Benchmark for pyrochlore-type Sc2Si2O7

Density: calculated: r2SCAN 4.28 g/cm³; r²SCAN+rVV10 4.3 g/cm³; HSE06 4.304 g/cm³; r²SCAN0 4.36 g/cm³ | experiment: 4.28 g/cm³ (pyrochlore)
Lattice constant a: calculated: HSE06 9.269 Å; r2SCAN 9.301 Å | experiment: 9.287 Å (powder, X-ray diffraction)